Calculated properties

Q: What does DFT (PBE) give for GeSi4 (Imma) (on the lattice of SnSi4) (remark: doubtful)?
A: The me* is 0.28 m_0.

Task: estimate the MACE-MPA-0 (machine-learned potential) result for a two-dimensional crystal of Si.
Answer: mean 2D Young's modulus 23.69 N/m

Q: What does revPBE give for ordered Hf0.5Ti0.5O2 (P-4m2, no. 115) (remark: doubtful: it includes the strain energy of another functional's geometry)?
A: The formation energy per atom is -2.9 eV/atom.
When HfTiO4 (orthorhombic alpha-PbO2 type, disordered, Pbcn) is measured, the formation enthalpy is -2034 kJ/mol, or -3.513 eV/atom (powder, 298 K, oxide-melt solution calorimetry with tabulated oxide enthalpies).

Task: estimate the r2SCAN meta-GGA result for CdGePAs (R3m, no. 160) (uniaxial strain ε = -2% along [0001]).
Answer: electronic DOS in a window of about ±0.2 eV centered on the Fermi energy 0.301 states/eV per atom

Task: estimate the DFT-LDA result for Ge4SSe2Te (Pm) (-0.5% uniaxial strain along [010]).
Answer: direction-averaged hole mass mh (harmonic mean) 0.939 m_0

Task: estimate the DFT (PBE) result for KAu3O2 (P-3m1, no. 164) (remark: without LO-TO splitting).
Answer: highest optical phonon frequency at Γ 524 cm-1

Q: What does PET-OMAD-S (machine-learned potential) give for PbAl2HfO6 (P4/mmm) (at 6 GPa)?
A: The lowest optical-branch frequency at the BZ center (negative for an imaginary mode) is -216.1 cm-1.

Task: estimate the DFT (PBE) result for AgCuS (Cmcm, no. 63) ((001) in-plane biaxial strain of +3%).
Answer: calculated direct gap Eg,dir 0.409 eV
When unstrained AgCuS (room-temperature orthorhombic (beta), Cmc21) is measured, the band gap is 1.25 eV (powder, 300 K, diffuse reflectance).

Q: What does DFT (PBEsol) give for LiAgH2O2 (Pma2, no. 28) (remark: doubtful)?
A: The direction-averaged hole mass mh (harmonic mean) is 1.373 m_0.

Q: What does DFT (PBE) give for RuIrSi2 (P21, no. 4) (remark: doubtful: it includes the strain energy of another functional's geometry)?
A: The formation energy per atom is -0.5 eV/atom.

Task: estimate the DFT (PBEsol) result for TaWRu3Co3 (P4mm, no. 99) ((001) in-plane biaxial strain of -1.5%).
Answer: electronic DOS in a window of about ±0.2 eV centered on the Fermi energy 0.835 states/eV per atom, E(ε) − E(0) 7.938 meV/atom and mean in-plane stress σ∥ (positive = tensile) -6.831 GPa

Task: estimate the DFT-LDA result for CrB (Cmcm, no. 63) (remark: without LO-TO splitting).
Answer: highest optical phonon frequency at Γ 853 cm-1

Task: estimate the PET-OMAD-S+D3(BJ) (machine-learned potential) result for TeBr2 (P42/mnm, no. 136) (P = 2 GPa).
Answer: V/N 30 Å³ per atom

Task: estimate the DFT (PBE) result for HgPtSb (P4/nmm, no. 129) (P = 1.5 GPa).
Answer: lattice parameter a 4.017 angstrom, c lattice constant 7.813 angstrom, mass per unit volume 13.63 g/cc, average nearest-neighbor distance ⟨dNN⟩ 2.724 angstrom and d_avg (Sb site to first-shell neighbours) 2.666 angstrom

Q: What does Stillinger-Weber (force field) give for Cd6S4SeTe (P3m1, no. 156)?
A: The C44 is 31.72 GPa, the Poisson's ratio νH in the Hill approximation is 0.251, the longitudinal acoustic velocity (polycrystalline average) is 4.414 km s⁻¹, the isotropic aggregate VS is 2.546 km s⁻¹ and the elastic Debye temperature θD is 281.7 K.

Task: estimate the SevenNet-l3i5 (machine-learned potential) result for AlScTa2O8 (P2, no. 3).
Answer: V/N 11 Å³ per atom

Q: What does DFT (PBE) give for a two-dimensional crystal of HfSnS2Se2 (remark: doubtful)?
A: The workfunction is 5.9 eV.

Task: estimate the TPSS result for ordered Cd0.25Zn0.75O (R3m, no. 160) (remark: doubtful: it includes the strain energy of another functional's geometry).
Answer: formation energy per atom -1.3 eV/atom

Q: What does LAK give for wurtzite BAs (P63mc)?
A: The calculated direct gap Eg,dir is 2.633 eV.
In the lab, BAs (zinc blende, F-43m) shows a smallest direct gap of 4.12 eV (300 K, spectroscopic ellipsometry).

Q: What does EAM (force field) give for CuAl3 (P4/mmm, no. 123)?
A: The bulk modulus K is 150 GPa.

Q: What does HSE06@PBE give for Zn4SnGeSi2N8 (P1, no. 1) ((001) in-plane biaxial strain of -1%)?
A: The calculated direct gap Eg,dir is 3.413 eV.

Task: estimate the DFT (PBEsol) result for GaAlO3 (Cm, no. 8).
Answer: lattice parameter a 12.04 angstrom, lattice parameter b 2.984 angstrom, c lattice constant 5.740 angstrom, mass per unit volume 4.800 g/cc, average nearest-neighbor distance ⟨dNN⟩ 1.828 angstrom and lattice parameter β (conventional cell) 103.9 °

Q: What does DFT (PBE) give for Sr2TiRuO6 (P4/mmm, no. 123)?
A: The lattice parameter a is 5.613 angstrom, the c lattice constant is 3.889 angstrom, the mass per unit volume is 5.693 g/cc, the average nearest-neighbor distance ⟨dNN⟩ is 2.120 angstrom, the shortest O–neighbor distance in the first coordination shell is 1.945 angstrom and the longest O bond length in the first coordination shell is 2.004 angstrom.

Q: What does r2SCAN meta-GGA give for sylvanite AuAgTe4?
A: The V/N is 29 Å³ per atom.
As measured, it has a volume of 27.81 Å³/atom (diffraction).

Q: What does DFT (PBE) give for GaBi (R-3m, no. 166)?
A: The V/N is 27 Å³ per atom.

Task: estimate the AM05 result for AlN ((0001) in-plane biaxial strain of -1.6%).
Answer: E(ε) − E(0) 7.869 meV/atom and mean in-plane stress σ∥ (positive = tensile) -7.668 GPa

Q: What does rev-vdW-DF2 give for a two-dimensional crystal of ordered GeS0.5Se0.5 (under an in-plane biaxial strain of +1%)?
A: The E(ε) − E(0) is 1.361 meV/atom and the avg. in-plane σ2D (tension > 0) is 0.551 N/m.

Q: What does PW91 give for β-cristobalite SiO2 (I-42d, no. 122) ((001) in-plane biaxial strain of +1%)?
A: The E(ε) − E(0) is 0.282 meV/atom and the mean in-plane stress σ∥ (positive = tensile) is 0.465 GPa.

Q: What does rev-vdW-DF2 give for CdSn5S6 (Cmm2)?
A: The formation energy per atom is -0.4 eV/atom.

Task: estimate the PBE+D3(BJ) result for Sb6SeTe8 (Cm, no. 8) ([010]–[001] shear strain: +3.6%).
Answer: average nearest-neighbor distance ⟨dNN⟩ 2.971 angstrom, shortest Se–neighbor distance in the first coordination shell 2.798 angstrom and longest Se bond length in the first coordination shell 2.858 angstrom

Task: estimate the DFT (PBEsol) result for Li2NbPO6 (R3, no. 146).
Answer: mass per unit volume 4.094 g/cc, average nearest-neighbor distance ⟨dNN⟩ 1.805 angstrom, lattice parameter a 4.910 angstrom, c lattice constant 13.62 angstrom and mean distance d_avg of the 6 nearest atoms from the P site 1.727 angstrom

Task: estimate the PET-OMAD-S (machine-learned potential) result for YSc5N6 (P-3m1) (-1.2% biaxial strain in the (0001) plane).
Answer: E(ε) − E(0) 4.927 meV/atom and mean in-plane stress σ∥ (positive = tensile) -5.722 GPa